At the GGA-PBE level, GeSi$_{3}$O$_{8}$ (Cmmm) shows a ΔE$_{f}$ of -2.35 eV per atom. According to r²SCAN, a 2D slab of molybdenum rhenium sulfide (MoReS$_{4}$) (remark: doubtful: it includes the strain energy of another functional's geometry) has a ΔE$_{f}$ of -0.65 eV per atom. At the r²SCAN level, the Pb-Sn compound PbSn (I$\bar{4}$m2) shows a ΔE$_{f}$ of 0.12 eV per atom. At the r²SCAN level, lanthanum yttrium scandium oxide (LaYSc$_{2}$O$_{6}$) (R32) shows a ΔE$_{f}$ of -3.83 eV per atom. According to GGA-PBE, tantalum tungsten oxide (TaWO$_{4}$) (Cmmm) has a ΔE$_{f}$ of -2.25 eV per atom. According to AM05, the Hf-Hg-Ga compound HfHgGa (P$\bar{6}$m2) (remark: doubtful: it includes the strain energy of another functional's geometry) has a ΔE$_{f}$ of -0.20 eV per atom. At the GGA-PBEsol level, Au3Cd (Fm-3m) shows a ΔE$_{f}$ of -0.10 eV per atom. At the GGA-PBEsol level, copper bismuth telluride (CuBiTe$_{2}$) (P3m1) shows a ΔE$_{f}$ of 0.05 eV per atom. Experimentally, CuBiTe2 (phase not stated) has a formation enthalpy of -61.3 kJ/mol (298 K, EMF). According to GGA-PBEsol, the Mn-Co-Pd compound Mn$_{5}$Co$_{4}$Pd (P4/mmm) has a ΔE$_{f}$ of 0.02 eV per atom. At the PBE+D3 level, Na$_{2}$Li$_{2}$OS (R3m) (remark: doubtful: it includes the strain energy of another functional's geometry) shows a ΔE$_{f}$ of -1.30 eV per atom. According to r2SCAN+D3(BJ)-ATM, hafnium titanate (P2$_{1}$/c) has a ΔE$_{f}$ of -3.54 eV per atom. In the lab, HfTiO4 (orthorhombic alpha-PbO2 type, disordered, Pbcn) shows a formation enthalpy of -2034 kJ/mol (powder, 298 K, oxide-melt solution calorimetry with tabulated oxide enthalpies). At the r2SCAN+D3(BJ) level, copper zinc tin oxide (Cu$_{2}$ZnSnO$_{4}$) (P4mm) shows a ΔE$_{f}$ of -0.92 eV per atom. At the SevenNet-l3i5 (machine-learned potential) level, AgBiSe2 (P3m1) (remark: doubtful: it relaxed to a cell whose proportions differ from the given one's by over 8%) shows a ΔE$_{f}$ of -0.17 eV per atom. Measurements on AgBiSe2 (P-3m1) find a formation enthalpy of -94.1 kJ/mol (298 K, EMF). At the r²SCAN level, Ni2SeS (P-6m2) shows a ΔE$_{f}$ of -0.30 eV per atom. According to LDA, zinc bismuth titanium oxide (ZnBi$_{2}$TiO$_{6}$) (P4/mmm) has a ΔE$_{f}$ of -2.02 eV per atom. According to r²SCAN, rock-salt InN (Fm-3m) has a ΔE$_{f}$ of 0.08 eV per atom. When InN (wurtzite, P63mc) is measured, the formation enthalpy is -4.6 kcal/mol (298 K). According to GGA-PBE, the La-Co-In compound LaCo$_{9}$In$_{2}$ (P4/mbm) has a ΔE$_{f}$ of -0.02 eV per atom. At the GGA-PBEsol level, the Mn-Pt-Ni compound MnPt$_{3}$Ni$_{2}$ (P2/m) shows a ΔE$_{f}$ of -0.17 eV per atom. According to PET-OMAD-S (machine-learned potential), Ge$_{4}$C (C2/m) has a ΔE$_{f}$ of 0.34 eV per atom. At the GGA-PBEsol level, Nb$_{4}$C$_{3}$N (Pm$\bar{3}$m) shows a ΔE$_{f}$ of -0.85 eV per atom. According to PW91, PbBeS2 (P-6m2) (remark: doubtful: it includes the strain energy of another functional's geometry) has a ΔE$_{f}$ of -0.53 eV per atom. According to GGA-PBEsol, lithium silver hydride (LiAg$_{2}$H$_{6}$) (P321) has a ΔE$_{f}$ of 0.22 eV per atom. At the WC level, indium lithium oxide (In$_{3}$Li$_{5}$O$_{4}$) (C2/m) shows a ΔE$_{f}$ of -1.22 eV per atom. At the GGA-PBEsol level, SrW6O18 (P6/mmm) shows a ΔE$_{f}$ of -2.32 eV per atom. According to MACE-MPA-0 (machine-learned potential), hafnium orthosilicate (Pmc2$_{1}$) has a ΔE$_{f}$ of -3.23 eV per atom. When HfSiO4 (I41/amd) is measured, the formation enthalpy is -2050 kJ/mol (powder, 298 K, drop solution calorimetry). At the GGA-PBE level, KScHf2O6 (Amm2) shows a ΔE$_{f}$ of -3.17 eV per atom. According to r²SCAN, TaSiC$_{2}$ (P3m1) (P3m1 configuration, 38% heteroatomic pairs) (remark: doubtful: it includes the strain energy of another functional's geometry) has a ΔE$_{f}$ of -0.06 eV per atom. At the GGA-PBE level, FeCoB2 (Amm2) shows a ΔE$_{f}$ of -0.37 eV per atom. According to PBE+U, LiMn3Co2O8 (Cm) has a ΔE$_{f}$ of -1.83 eV per atom. According to PET-OMAD-S (machine-learned potential), indium silver selenide (InAg$_{3}$Se$_{2}$) (Pmmm) has a ΔE$_{f}$ of 0.20 eV per atom. According to PBE+U, Ca2CuCo2O5 (C2) has a ΔE$_{f}$ of -1.98 eV per atom. At the GGA-PBE level, ZrTi3Si2Ge2 (Pmm2) shows a ΔE$_{f}$ of -0.49 eV per atom.